2H-AlN (+2% biaxial strain in the (0001) plane, other dimensions held) was studied in HSE, where its computed smallest direct gap equals 5.012 eV. In the lab, unstrained AlN (P63mc) shows a band gap of 6.19 eV (7 K).
GaBP2 in P-4m2 (-1% biaxial strain in the (001) plane) was studied in GW (G0W0@PBE), where its computed smallest direct gap equals 1.436 eV.
α-Li3Sb was studied in HSE06@PBE, where its computed smallest direct gap equals 2.529 eV. Measurements on Li3Sb (Fm-3m) find a smallest direct gap of 3.1 eV (film, optical).
Within PBE+D3(BJ), C in Fd-3m (at 9 GPa) is found to have a computed smallest direct gap of 5.751 eV. Measurements on C (diamond, Fd-3m) at ambient pressure find a smallest direct gap of 7.3 eV (298 K).
InGaAlP3 in P3m1 (+0.8% uniaxial strain along [0001]) was studied in GGA-PBE, where its computed smallest direct gap equals 1.114 eV.
dolomite CaMgC2O6 in R-3 (-1% biaxial strain in the (0001) plane) was studied in HSE06@PBE, where its computed smallest direct gap equals 7.707 eV.
Within GLLB-SC, cadmoselite (CdSe) (at 1 GPa) is found to have a computed smallest direct gap of 1.570 eV. Measurements on CdSe (hexagonal, P63mc) at ambient pressure find a band gap of 1.74 eV.
rock salt BaS (+2% biaxial strain in the (001) plane, other dimensions held) was studied in PBE+D3(BJ), where its computed smallest direct gap equals 2.291 eV. In the lab, unstrained BaS (NaCl structure, Fm-3m) shows a smallest direct gap of 3.94 eV (2 K, at X).